Lu4NH4 [#166] was studied in r2SCAN+rVV10, where its volume equals 13 A^3/atom. Within r2SCAN, Sc7Zr10Ru3 [#1] is found to have a volume of 21 A^3/atom. YIr2Si2 [I4/mmm] was studied in r2SCAN+rVV10, where its volume equals 16 A^3/atom. In experiments on YIr2Si2 (P4/nmm), the volume is 16.12 Å³/atom (293 K, diffraction). Within r2SCAN, LiSm(CO3)2 [R-3] is found to have a volume of 11 A^3/atom. Within r2SCAN, SnO2 [#12] is found to have a volume of 13 A^3/atom. Measurements on SnO2 (P42/mnm) find a volume of 11.91 Å³/atom (diffraction). Ba(N3)I [#11] was studied in r2SCAN, where its volume equals 23 A^3/atom. Sr4NiAg [Pmc21] was studied in r2SCAN, where its volume equals 38 A^3/atom. Within r2SCAN+rVV10, KBi [#123] is found to have a volume of 33 A^3/atom. Within HSE06, Cs2CuTiCl6 [#139] is found to have a volume of 27 A^3/atom. Within HSE06, delafossite CuRhO2 [R-3m] is found to have a volume of 12 A^3/atom. In the lab, CuRhO2 (R-3m) shows a volume of 11.71 Å³/atom (diffraction). Within r2SCAN, RbBF4 [#216] is found to have a volume of 17 A^3/atom. Measurements on RbBF4 (Pnma) find a volume of 15.61 Å³/atom (diffraction). YCl2 [#12] was studied in r2SCAN+D4, where its volume equals 26 A^3/atom. orthorhombic OsB2 was studied in r2SCAN, where its volume equals 9 A^3/atom. As measured, it has a volume of 9.18 Å³/atom (diffraction). Within HSE06, InAlTeO6 [#149] is found to have a volume of 11 A^3/atom. Within optB86b-vdW, Pb3MgI8 [#166] is found to have a volume of 40 A^3/atom. BiPdTe [#164] was studied in LDA, where its volume equals 24 A^3/atom.